Within r2SCAN, MnVN2 (Cmcm) is found to have a max. atomic moment of 3.15 μ_B, a μ_0M of 0.00 T, an unsigned degree of spin polarisation at E_F of 0.0 % and an energy change from FM to the most stable non-FM ordering of -59.5 meV per magnetic atom.

Within PBE, double perovskite Ba2CoWO6 is found to have a max. atomic moment of 2.51 μ_B, a μ_0M of 0.00 T and an energy change from FM to the most stable non-FM ordering of -13 meV per magnetic atom. In experiments on Ba2CoWO6 (Fm-3m), the ordered moment is 2 μB (cubic double perovskite, rock-salt ordered, powder, for Co, 2 K, neutron diffraction) and the saturation moment per atom is 0.21 μB (in a saturating field, 1.6 K, pulsed-field magnetization).

LaAc3Fe4O12 (P42/nmc) was studied in r2SCAN+U, where its max. atomic moment equals 3.91 μ_B, its μ_0M equals 0.00 T and its energy change from FM to the most stable non-FM ordering equals -262.7 meV per magnetic atom.

LiAgF3 (P-1) was studied in r2SCAN, where its max. atomic moment equals 0.54 μ_B, its μ_0M equals 0.00 T and its energy change from FM to the most stable non-FM ordering equals -28 meV per magnetic atom.